Calculated properties

Task: estimate the DFT-PBEsol result for NiGa₂ (P-3m1).
Answer: E_form -0.2 eV atom⁻¹

Task: estimate the PET-OMat-S (machine-learned potential) result for Hf₃VN₄ (Pm-3m) (remark: not the ground state).
Answer: E_form -1.6 eV atom⁻¹

Task: estimate the DFT-r2SCAN result for Ti₃NbN₄ (P4/mmm).
Answer: E_form -1.7 eV atom⁻¹

Task: estimate the SevenNet-0 (machine-learned potential) result for MoSiC₂ (P-4m2).
Answer: E_form 0.2 eV atom⁻¹

Task: estimate the DFT-PBEsol result for MgZnF₄ (I4₁md).
Answer: E_form -2.9 eV atom⁻¹

Task: estimate the DFT-PBEsol result for WMoIrPt (Pmm2).
Answer: E_form -0.3 eV atom⁻¹

Q: What does DFT-r2SCAN give for ZrPdSi (F-43m)?
A: The E_form is -0.8 eV atom⁻¹.

Q: What does DFT-r2SCAN give for Heusler ZrCu2Al (Fm-3m)?
A: The E_form is -0.4 eV atom⁻¹.

Q: What does SevenNet-0 (machine-learned potential) give for AuAg₂In (P3m1)?
A: The E_form is 0.0 eV atom⁻¹.

Task: estimate the revPBE result for HfWAlC (P-6m2).
Answer: E_form -0.4 eV atom⁻¹

Task: estimate the PET-OMat-S (machine-learned potential) result for Ga₂AlPN₂ (I-4m2).
Answer: E_form -0.6 eV atom⁻¹

Task: estimate the DFT-PBEsol result for Al₂PAs (R-3m).
Answer: E_form -0.3 eV atom⁻¹

Q: What does PET-MAD-S 1.6 (machine-learned potential) give for VNbC (I-4m2)?
A: The E_form is -0.4 eV atom⁻¹.

Q: What does PET-OMat-S (machine-learned potential) give for HfTi₂C₂N (P-3m1)?
A: The E_form is -1.2 eV atom⁻¹.

Q: What does SevenNet-0 (machine-learned potential) give for RuAgRh₂ (P3m1)?
A: The E_form is 0.2 eV atom⁻¹.

Q: What does revPBE give for TiTaCN (P3m1)?
A: The E_form is -0.9 eV atom⁻¹.

Task: estimate the DFT-r2SCAN result for cubic scandium(III) nitride.
Answer: E_form -2.2 eV atom⁻¹
In the lab, it shows a formation enthalpy of -75 kcal/mol (298 K).

Q: What does DFT-PBE give for HfTi₃C₄ (Pm-3m)?
A: The E_form is -0.9 eV atom⁻¹.

Q: What does PET-OMat-S (machine-learned potential) give for HfZrCSi (P4/mmm)?
A: The E_form is -0.4 eV atom⁻¹.

Q: What does DFT-PBE give for KNa₃I₄ (Pm-3m)?
A: The E_form is -1.4 eV atom⁻¹.

Q: What does PET-OMAD-S (machine-learned potential) give for AlCu (Pmmn)?
A: The E_form is -0.2 eV atom⁻¹.
Measurements on AlCu (C2/m) find a formation enthalpy of -9.8 kcal/mol (298 K).

Task: estimate the DFT-PBEsol result for TiVC (R3m).
Answer: E_form -0.6 eV atom⁻¹

Q: What does WC give for Ca2N (R-3m) (remark: doubtful: it includes the strain energy of another functional's geometry)?
A: The E_form is -1.1 eV atom⁻¹.

Task: estimate the DFT-r2SCAN result for rock-salt scandium monophosphide (Fm-3m) (remark: doubtful: it includes the strain energy of another functional's geometry).
Answer: E_form -1.7 eV atom⁻¹
In experiments on it, the formation enthalpy is -343 kJ/mol, or -1.78 eV/atom (298 K, Knudsen effusion at 1767-2209 K).

Q: What does DFT-PBEsol give for InB₂N₂P (I-4m2)?
A: The E_form is -0.1 eV atom⁻¹.

Task: estimate the DFT-r2SCAN result for MoAl₅ (P6₃22) (remark: doubtful: it includes the strain energy of another functional's geometry).
Answer: E_form -0.3 eV atom⁻¹

Task: estimate the DFT-r2SCAN result for YAlN₂ (P4/nmm).
Answer: E_form -1.5 eV atom⁻¹

Task: estimate the rev-vdW-DF2 result for Mg₃CdSe₄ (P-43m).
Answer: E_form -1.0 eV atom⁻¹

Task: estimate the SevenNet-0 (machine-learned potential) result for TiHfCAs (P4/mmm).
Answer: E_form -0.4 eV atom⁻¹

Task: estimate the TPSS result for HfTa₃C₄ (Pm-3m) (remark: doubtful: it includes the strain energy of another functional's geometry).
Answer: E_form -0.8 eV atom⁻¹

Q: What does DFT-PBEsol give for LiScS₂ (R-3m)?
A: The E_form is -1.8 eV atom⁻¹.

Task: estimate the PET-OMAD-S (machine-learned potential) result for Li₂CuP (P6₃/mmc).
Answer: E_form -0.6 eV atom⁻¹